When the (11-20) facet of V2CS [R-3m] (d_slab = 7.6 Å) is calculated with PBEsol, the mean nearest-neighbor separation is 2.091 Å, the distance between the top and bottom atomic planes of the slab is 6.538 Å and the minimum nearest-neighbour distance is 1.964 Å.
When the (100) surface of La2SnO [P4/nmm] (9.4 Å film) is calculated with r²SCAN, the DOS near E_F (about ±0.2 eV) is 0.360 states/eV per atom.
We ran HSE06 on the (0001) surface of CuZnAs [P-3m1] (14.4 Å film) and found that its DOS near E_F (about ±0.2 eV) is 0.318 states/eV per atom.
We ran PBEsol on CaAuSb [P63mc] and found that its volume per atom is 23.7 Å^3/atom. In the lab, CaAuSb (P63/mmc) shows a volume of 23.85 Å³/atom (diffraction).
We ran LDA+U on the (010) facet of Mg5VO6 (magnesium vanadium oxide) [C2/m] (d_slab = 9.0 Å) and found that its E_vac − E_F is 2.64 eV.
We ran HSE06 on substitutional Ti on the vanadium site in tetragonal LaVO4 (1-in-6 replacement) and found that its theoretical largest spacing between adjacent energy levels near the Fermi level is 4.130 eV, its theoretical energy separation between the highest filled and lowest empty states is 0.000 eV, its total spin magnetic moment of the cell is 1 Bohr magnetons and its largest local magnetic moment (spin contribution) is 0.196 Bohr magnetons. When undoped LaVO4 (monoclinic monazite, P21/c) is measured, the band gap is 3.4 eV (powder, 300 K, diffuse reflectance).
When Mg3ZnV2O8 (magnesium zinc vanadium oxide) [R-3m] is calculated with r²SCAN, the D_calc is 4.213 g/cc, the mean nearest-neighbor separation is 1.891 Å, the unit-cell parameter a is 5.919 Å, the unit-cell parameter c is 14.35 Å, the mean interatomic distance between magnesium and its 6 nearest neighbouring atoms is 2.074 Å and the mean interatomic distance between zinc and its 6 nearest neighbouring atoms is 2.094 Å.
We ran optB86b-vdW on Pd3NiSi4 [Pm] and found that its DOS near E_F (about ±0.4 eV) is 0.296 states/eV per atom.
When the (110) surface of W2PtPd3 [Pmm2] (9.0 Å film) is calculated with PBEsol, the surface formation energy is 2.30 J m-2.
We ran r²SCAN on a neutral Ge monovacancy (site 2 of 10) in SnGe5 (tin germanide) [P3m1] (48-site supercell) and found that its theoretical energy separation between the highest filled and lowest empty states is 0.000 eV.
We ran r²SCAN on Pd14CuBi [Amm2] and found that its unit-cell parameter a is 9.105 Å, its b-axis lattice constant is 5.631 Å and its unit-cell parameter c is 9.538 Å.
We ran r²SCAN on substitutional Cd on the Al site (site 2 of 2) in Ti5Ru8Al3 intermetallic [P2/m] (1-in-6 replacement) and found that its unit-cell parameter a is 6.813 Å, its b-axis lattice constant is 3.065 Å, its unit-cell parameter c is 10.95 Å, its mean dopant-site bond length (CN = 14) is 2.840 Å and its volumetric strain based on volume per atom is 1.329 %.